First-principles data

According to PBE+D3(BJ), MoSTe (P63mc) has a theoretical widest gap in the density of states around E_F of 0.365 eV and a theoretical energy separation between the highest filled and lowest empty states of 0.365 eV. At the PBE level, a neutral N self-interstitial (N_i) in Y2Sc3InN6 (Cm) (24-atom cell) shows a largest displacement of a host atom of 0.598 Å. At the r²SCAN level, a Nb4CN2(100) slab (I4/mmm) (4.4 Å film) shows a density of electronic states g(E) within roughly 0.2 eV on either side of the Fermi level of 0.589 states/eV per atom. At the PBEsol level, sodium niobate (R3m) shows a lattice parameter a of 5.576 Å, a unit-cell edge length c of 6.878 Å, a volumetric mass density of 4.408 g cm⁻³, a mean NN distance of 2.024 Å and an average distance between Na and its 3 nearest neighbours of 2.551 Å. In experiments on NaNbO3 (orthorhombic, Pbcm), the density is 4.55 g/cm³. At the MACE-MPA-0 (machine-learned potential) level, a neutral vacant Ga site (Va_Ga) in Ag2AlGaS4 (I-4) (32-atom cell, from the pure elements) shows an E_form of 4.32 eV. At the PBE level, a (110) thin film of CoFe (about 10 Å thick, with Mo for the outermost Fe) shows a density of electronic states g(E) within roughly 0.2 eV on either side of the Fermi level of 1.130 states/eV per atom, a near-E_F spin polarization of -15.28 % and a max. atomic spin moment m_s of 2.724 Bohr magnetons. At the PBE+D3(BJ) level, an atomically thin sheet of SnGeS2Se2 (Pm) (3 layers) shows a cleaving energy of 0.37 J m⁻². According to PBEsol, a FeSi-type cobalt monosilicide(001) slab (8.8 Å film) has a mean NN distance of 2.295 Å, an extent of the slab's atomic coordinates along the surface normal of 7.311 Å and a shortest interatomic distance of 2.271 Å. At the rev-vdW-DF2 level, a neutral Mo-on-Se antisite (next to 3 Mo) in TiMoS3Se (P3m1) (36-atom cell) shows a mean outward NN displacement Δr around the defect of -0.234 Å and a largest displacement of a host atom of 0.325 Å. According to optB88-vdW, a Hf2ZrCN2(10-10) slab (P-3m1) (11.3 Å film) has a density of electronic states g(E) within roughly 0.2 eV on either side of the Fermi level of 0.280 states/eV per atom. At the PBE level, an indium(0001) slab (R-3m) (22.7 Å film) shows a mean NN distance of 3.353 Å, an extent of the slab's atomic coordinates along the surface normal of 19.77 Å and a shortest interatomic distance of 3.353 Å. At the LDA level, In replacing Cr (In_Cr) in WMo2CrN4 (P-3m1) (1 in 4) shows a lattice parameter a of 2.819 Å, a unit-cell edge length c of 11.12 Å, a doped-site bond distance d_avg, averaged over the 6 nearest neighbours of 2.198 Å and a volume change per atom of 2.916 %. According to PBE+D3(BJ), P replacing Se (P_Se) in W4S7Se (P3m1) (1 in 4) has a ΔE_sub of 1.22 eV. According to PET-OMAD-S (machine-learned potential), a PdAu(10-10) slab (R-3m) (4.1 Å film) has a specific surface energy of 1.50 J m⁻². At the HSE06@PBE level, a zinc oxide(10-10) slab (11.2 Å film) shows a conduction band minimum below the vacuum level of 4.78 eV. In experiments on it, the electron affinity is 4.6 eV ((10-10) face). According to LDA, Zr replacing Sc (Zr_Sc) in Sc2InAl2N5 (R-3m) (12.5% Zr) has a theoretical widest gap in the density of states around E_F of 1.191 eV and a theoretical energy separation between the highest filled and lowest empty states of 0.000 eV. At the PBEsol level, Cd3Zn2S3TeSe (P1) shows an average distance between Te and its 4 nearest neighbours of 2.719 Å. According to PBE, a GeSi3C3Sn(11-20) slab (P3m1) (5.1 Å film) has a vacuum work function of 4.92 eV. According to MACE-MPA-0 (machine-learned potential), Sn3PtS3Se3Te2 (Pm) (remark: doubtful: it relaxed to a cell whose proportions differ from the given one's by over 8%) has an ω_max(Γ) of the simulation cell of 303.1 1/cm. According to LAK, In2GaP2Bi (P3m1) has a density of electronic states g(E) within roughly 0.4 eV on either side of the Fermi level of 0.032 states/eV per atom. According to PBEsol, a neutral C self-interstitial (C_i) in Si2CGe (P3m1) (32-atom cell) has a largest displacement of a host atom of 1.768 Å. According to PBEsol, a Ga2NP(11-20) slab (R3m) (7.0 Å film) has a mean NN distance of 2.008 Å, an extent of the slab's atomic coordinates along the surface normal of 6.338 Å and a shortest interatomic distance of 1.874 Å. According to r²SCAN, Li2MgSi (P-43m) has a lattice parameter a of 6.330 Å. According to HSE06+D3(BJ), copper aluminum ditelluride (P3m1) has a theoretical energy separation between the highest filled and lowest empty states of 0.192 eV. At the r²SCAN level, Na2Mg2SbP (Cm) shows a cell volume per atom of 28.4 Å³/atom. According to PBE, Zn replacing In (Zn_In) in HgIn (R-3m) (12.5% Zn) has a lattice parameter a of 3.582 Å, a unit-cell edge length c of 14.29 Å, a doped-site bond distance d_avg, averaged over the 6 nearest neighbours of 3.038 Å and a volume change per atom of -3.198 %. According to PBE, Mn replacing Si (Mn_Si) (site 2 of 3) in Ge7Si3 (R3m) (16.7% Mn) has a lattice parameter a of 3.975 Å, a unit-cell edge length c of 47.93 Å, a doped-site bond distance d_avg, averaged over the 4 nearest neighbours of 2.348 Å and a volume change per atom of -3.580 %. At the PBE level, Ni replacing Pt (Ni_Pt) in PtAg (P-6m2) (12.5% Ni) shows a density of electronic states g(E) within roughly 0.4 eV on either side of the Fermi level of 0.579 states/eV per atom. According to r²SCAN+D3(BJ), an atomically thin sheet of Sn4Te3S3Se2 has a density of electronic states g(E) within roughly 0.4 eV on either side of the Fermi level of 0.137 states/eV per atom and an alloy formation energy referenced to the corresponding Sn2S3Se and Sn2Te3Se sheets of 25.36 meV atom⁻¹. According to PBEsol, a neutral Ta interstitial in Ta2O5 (Cmmm) (28-atom cell, Ta-rich) has an E_form of 2.52 eV. According to PET-OMat-S (machine-learned potential), an InAl2As3(010) slab (Imm2) (18.7 Å film) has a specific surface energy of 0.69 J m⁻². At the HSE06@PBE level, the (111) surface of C (Fd-3m) (18.6 Å film, hydrogen-capped) shows a theoretical electronic band gap of 3.26 eV. Experimentally, bulk C (diamond, Fd-3m) has a band gap of 5.5 eV (bulk).